DFT-LDA run on hexagonal Sr2NiCuSb2 (space group P-6m2, hexagonal), +1.2% biaxial strain in the (0001) plane finished: near-Fermi-level density of states (DOS, window half-width ≈ 0.2 eV) = 0.622 states/eV per atom, ΔE vs. the undeformed cell = 3.391 meV per atom, mean in-plane stress (negative in compression) = 1.982 GPa
DFT (r2SCAN) run on cubic Nb3Ni (space group Pm-3n, cubic) finished: V/N = 16.3 A^3/atom
DFT (r2SCAN) run on tetragonal Hf4AgCu (space group P4/mmm, tetragonal) finished: intrinsic resistivity at 300 K = 40.4 μΩ-cm
r2SCAN+rVV10 run on rhombohedral In2S2Te (space group R3m, rhombohedral) finished: lowest optical phonon frequency at Γ (imaginary shown as negative) = -58.10 cm⁻¹
WC run on Hf2SiO (space group P63/mmc), +1% biaxial strain in the (0001) plane finished: near-Fermi-level density of states (DOS, window half-width ≈ 0.2 eV) = 0.307 states/eV per atom
PET-OMat-S (machine-learned potential) run on orthorhombic CsMgAgSe2 (space group Cmme, orthorhombic) finished: GH = 7.52 GPa, aggregate Young's modulus Y (VRH) = 19.61 GPa, highest Γ-point phonon frequency of the simulation cell = 321.0 cm⁻¹, Hill-averaged Poisson ratio = 0.304, polycrystalline P-wave velocity = 2.453 km/s, aggregate shear-wave velocity VS = 1.301 km/s
DFT (r2SCAN) run on tetragonal Sc2RuAl (space group P4/mmm, tetragonal), at 1.5 GPa (remark: without LO-TO splitting) finished: highest optical phonon frequency at Γ = 307 cm⁻¹
TM run on TiMoSe3Te (space group P3m1) (remark: doubtful: it includes the strain energy of another functional's geometry) finished: formation energy per atom = -0.79 eV atom⁻¹
hybrid DFT (HSE06) run on Li3ScAs2 (space group P-3m1) (remark: doubtful) finished: calculated Eg = 0.28 eV
PBE0 run on Fr2PBr5 (space group I4mm) finished: V/N = 42.4 A^3/atom
hybrid DFT (HSE06) run on Be3ZnSe4 (space group P-43m), at 10 GPa finished: calculated Eg = 3.35 eV
TPSS run on Ba2SnBiO6 (space group Fm-3m) finished: calculated Eg = 0.00 eV
DFT (PBEsol) run on cubic ScAgGa2 (space group Fm-3m, cubic) finished: V/N = 17.1 A^3/atom
DFT (r2SCAN) run on monoclinic ordered Cd0.2Zn0.8O (space group C2/m, monoclinic) finished: effective mass of electrons = 0.19 m0
DFT (r2SCAN) run on B19 TiAu, +1.5% biaxial strain in the (001) plane, other dimensions held finished: average Fermi velocity = 3.668 10⁵ m/s, spin polarisation near the Fermi level = 5.76 %, maximum local spin moment = 1.038 μ_B, ΔE vs. the undeformed cell = 7.274 meV per atom, mean in-plane stress (negative in compression) = 4.375 GPa [observed: unstrained TiAu (orthorhombic Pmma): ordered moment 0.15 μB (for Ti, neutron diffraction)]
DFT (r2SCAN) run on Sr2SnS3Se (space group Ama2) finished: lowest optical phonon frequency at Γ (imaginary shown as negative) = 26.03 cm⁻¹
PBEsol+SOC run on RuIr (space group P4/nmm), on the lattice of RuNi finished: calculated Eg = 0.00 eV
DFT (PBEsol) run on rhombohedral ZnPbF6 (space group R-3, rhombohedral) finished: calculated Eg = 1.94 eV
r2SCAN+rVV10 run on rhombohedral Sc3S2 (space group R-3m, rhombohedral), +6.75% shear strain between [11-20] and [0001] finished: calculated Eg = 0.00 eV
OFR2 run on Nb6IrNi (space group Pm-3) finished: near-Fermi-level density of states (DOS, window half-width ≈ 0.2 eV) = 0.789 states/eV per atom
DFT (PBEsol) run on orthorhombic BeCdSeTe (space group Pmm2, orthorhombic) finished: highest Γ-point phonon frequency of the simulation cell = 463.2 cm⁻¹, mixing energy relative to Be2SeTe and Cd2SeTe in the P-4m2 structure = 60.01 meV per atom
hybrid DFT (HSE06) run on cubic LaYCu2 (space group Fm-3m, cubic) finished: calculated Eg = 0.00 eV
TM run on tetragonal Rb2ZnGeTe4 (space group I-42m, tetragonal) finished: harmonic mean of the directional hole effective masses = 0.672 m0
PET-MAD-S 1.6 (machine-learned potential) run on tetragonal La3YSc4Sb4 (space group I4mm, tetragonal) (remark: without LO-TO splitting) finished: highest optical phonon frequency at Γ = 237 cm⁻¹